Calculated properties

HSEsol run on germanium selenide, free-standing 2D crystal finished: calculated bandgap = 1.56 eV
PBEsol run on S3 Sn1 Sr1 (Pnma, no. 62), neutral antisite tin on the sulfur sublattice (next to 1 Sn), 40-site supercell, all Δμ = 0 relative to the elemental phases finished: energy of formation = 3.31 eV
r2SCAN run on MgGdGa (P-62m), Si substituting for Ga (next to 6 Gd and 3 Mg), 11.1% Si finished: net spin magnetic moment per cell = 64.25 Bohr magnetons, maximum local spin moment = 7.108 Bohr magnetons
PET-OMAD-S (machine-learned potential) run on AlB2-type hafnium diboride (P6/mmm, no. 191) finished: polycrystalline shear modulus in the Voigt-Reuss-Hill approximation = 207.8 GPa, isotropic Young's modulus in the Voigt–Reuss–Hill (VRH) scheme = 477.1 GPa, C11 = 538.1 GPa, C12 = 47.72 GPa, C13 = 127.0 GPa, C33 = 364.3 GPa; vs experiment: shear modulus 223 GPa (ceramic), Young's modulus 500 GPa (298 K)
r2SCAN run on rhombohedral lanthanum aluminate (R-3c, no. 167) finished: cell volume per atom = 10.9 A^3/atom; vs experiment: volume 11.05 Å³/atom (diffraction)
PBE run on orthorhombic PtSi (Pnma), (010) surface, 5.4 Å film finished: work function φ = 4.85 eV; vs experiment: PtSi (Pnma): work function 5.4 eV (approximate mid-value of reported values)
SevenNet-l3i5 (machine-learned potential) run on As1 Ga2 In1 P2 (Cm, no. 8) (remark: without LO-TO splitting) finished: highest optical phonon frequency at Γ = 330 cm⁻¹
PBEsol run on fct CoPt finished: electronic density of states near the Fermi level (within about 0.2 eV) = 1.100 states/eV per atom, mean magnitude of the group velocity on the Fermi surface = 3.841 10⁵ m/s, spin polarization around the Fermi energy = -63.92 %, maximum local spin moment = 1.924 Bohr magnetons; vs experiment: ordered moment 1.7 μB (for Co, on a powder)